When PbCdZn₆Se₈ [P-42m] is calculated with r²SCAN, the directional harmonic mean hole mass ⟨1/mh*⟩⁻¹ is 0.727 m_0.
We ran r2SCAN+SOC on CaLa [P-3m1] and found that its density of electronic states g(E) within roughly 0.2 eV on either side of the Fermi level is 1.383 states/eV per atom and its mean Fermi velocity ⟨vF⟩ is 2.532 10⁵ m/s.
When Cu₂Al₂SeSTe₂ [C2] (-1.5% uniaxial strain parallel to [010]) is calculated with r²SCAN, the distance from Te to its farthest first-shell neighbor is 2.596 Å and the avg. transverse strain εT is 0.544 %.
We ran PBEsol+DMFT on NbIr3Si4 [R3] and found that its long-time d-shell moment in the paramagnet (maximum over sites) is 0.079 μ_B, its largest instantaneous d-shell magnetic moment is 1.689 μ_B and its mass enhancement factor is 1.028.
When rock-salt CdSe (-2% equibiaxial strain in (001)) is calculated with HSE (remark: doubtful), the calculated band-gap energy is 0.4 eV. Experiment gives CdSe (phase not stated) a band gap of 1.7 eV (n-type electrode).
When Ra3Sr3SO5 [Cm] is calculated with GGA-PBEsol (remark: doubtful), the effective mass of electrons is 0.29 m_0.
We ran HSE on NaCl-type MgTe (+4.5% (111) biaxial strain, out-of-plane dimension fixed) and found that its calculated band-gap energy is 0.7 eV. As measured, unstrained MgTe (phase not stated) has a band gap of 3.5 eV (approximate).
When Mg₄HgO₅ [C2/m] is calculated with AM05 (remark: doubtful: it includes the strain energy of another functional's geometry), the formation energy per atom is -2.2 eV/atom.
We ran r²SCAN on CaPbTe2 [R-3m] and found that its bulk modulus K is 41 GPa.
We ran SOGGA on AlZrZn2 [P4/mmm] and found that its volume per atom is 16 Å³/atom.
We ran PET-OMAD-S (machine-learned potential) on BiPO4 [Cmcm] (at 6 GPa) and found that its volume per atom is 13 Å³/atom. Measurements on BiPO4 (P21/m) at ambient pressure find a volume of 13.44 Å³/atom (diffraction).
When Hg3ZnSe2Te2 [Amm2] is calculated with GGA-PBEsol (remark: without LO-TO splitting), the top zone-centre optical mode is 171 cm^-1.
We ran PBEsol+D3(BJ)+SOC on CsHS [P21/m] (-0.5% biaxial strain in the (010) plane) and found that its calculated Eg (direct) is 3.004 eV.
When La6MnZnN2 [I4/mmm] (+2.4% biaxial strain in the (110) plane) is calculated with GGA-PBEsol, the volume per atom is 24 Å³/atom.
We ran DD-RSH-CAM on K2NiF4-type Ba₂ZrO₄ (uniaxial ε_[100] = +2%, ε⊥ = 0) and found that its calculated Eg (direct) is 5.984 eV.
We ran GGA-PBEsol on CaYS2 [P4/mmm] and found that its single-crystal elastic constant C13 is 21.12 GPa, its single-crystal elastic constant C33 is 208.4 GPa, its single-crystal elastic constant C44 is 37.62 GPa, its VRH Poisson's ratio is 0.236, its polycrystalline longitudinal sound velocity is 6.351 km/s and its isotropic aggregate VS is 3.734 km/s.
We ran GGA-PBEsol on Mn₃Ir [Pm-3m] and found that its formation energy per atom is -0.1 eV/atom.
We ran DFT-LDA on Ge₃Sn₆C [R3m] (at 6 gigapascals) and found that its volume per atom is 24 Å³/atom.
We ran GGA-PBEsol on Cu₃In [I4/mmm] (in the Cu₃Al lattice) and found that its density of electronic states g(E) within roughly 0.2 eV on either side of the Fermi level is 0.277 states/eV per atom and its mean Fermi velocity ⟨vF⟩ is 11.54 10⁵ m/s.
We ran SOGGA11 on HfSe [P63/mmc] and found that its volume per atom is 20 Å³/atom.
We ran r2SCAN+D3(BJ) on SiN2 [Pa-3] (-2% uniaxial strain along [111]) (remark: without LO-TO splitting) and found that its top zone-centre optical mode is 1066 cm^-1.
When Ta₃Sn [Pm-3n] (-1.5% uniaxial strain parallel to [111]) is calculated with r2SCAN-L, the calculated band-gap energy is 0.0 eV. As measured, unstrained Ta3Sn (A15, Pm-3n) has a band gap of 0 eV (a metal, no gap).
When MgHg2Cl6 [C2/m] is calculated with LDA+U, the volume per atom is 23 Å³/atom.
We ran DFT-LDA on ScIn₂N₃ [Cmc2₁] (remark: doubtful: it includes the strain energy of another functional's geometry) and found that its formation energy per atom is -0.8 eV/atom.